First-principles data

Task: estimate the r2SCAN meta-GGA result for hexagonal CuFeSc<sub>2</sub>O<sub>5</sub> (P-6m2, No. 187).
Answer: volume 12 Å³/atom

Q: What does r2SCAN meta-GGA give for Ba2LaBiNi2Ru2O12 (R-3)?
A: The volume is 13 Å³/atom.

Task: estimate the r2SCAN meta-GGA result for monoclinic Cs<sub>2</sub>K<sub>2</sub>LiInSn<sub>3</sub> (Cc, No. 9).
Answer: volume 41 Å³/atom

Task: estimate the r2SCAN+rVV10 result for LaHfSbO5 (C2221) (no spin).
Answer: volume 15 Å³/atom

Q: What does r2SCAN meta-GGA give for monoclinic GaBN<sub>2</sub> (Pm, No. 6)?
A: The volume is 10 Å³/atom.

Q: What does r2SCAN+rVV10 give for CuPtSe2 (Immm)?
A: The volume is 20 Å³/atom.

Q: What does r2SCAN meta-GGA give for trigonal CaMgCu<sub>2</sub>As<sub>2</sub> (P-3m1, No. 164)?
A: The volume is 18 Å³/atom.

Q: What does r2SCAN+rVV10 give for rhombohedral HfTiSe<sub>3</sub> (R-3, No. 148)?
A: The volume is 22 Å³/atom.

Q: What does r2SCAN meta-GGA give for Mn3SnB (Pm-3m)?
A: The volume is 14 Å³/atom.

Q: What does HSE06 hybrid DFT give for monoclinic YRuO<sub>4</sub> (P2<sub>1</sub>/c, No. 14)?
A: The volume is 12 Å³/atom.

Q: What does r2SCAN meta-GGA give for monoclinic Na<sub>2</sub>SnTeO<sub>6</sub> (P2<sub>1</sub>/c, No. 14)?
A: The volume is 11 Å³/atom.
Measurements on it find a volume of 11.35 Å³/atom (diffraction).

Task: estimate the HSE06 hybrid DFT result for monoclinic Sr<sub>3</sub>RuO<sub>5</sub> (C2/c, No. 15).
Answer: volume 15 Å³/atom

Q: What does r2SCAN meta-GGA give for GaAl3O6 (Cm)?
A: The volume is 10 Å³/atom.

Q: What does r2SCAN+U give for monoclinic LiFeP<sub>2</sub>O<sub>7</sub> (P2<sub>1</sub>, No. 4)?
A: The volume is 12 Å³/atom.
Experiment gives it a volume of 11.60 Å³/atom (diffraction).

Q: What does r2SCAN+rVV10 give for rhombohedral LaBiO<sub>2</sub> (R-3m, No. 166)?
A: The volume is 20 Å³/atom.

Task: estimate the r2SCAN+rVV10 result for orthorhombic TaO<sub>2</sub>(NO<sub>3</sub>) (Pnma, No. 62).
Answer: volume 14 Å³/atom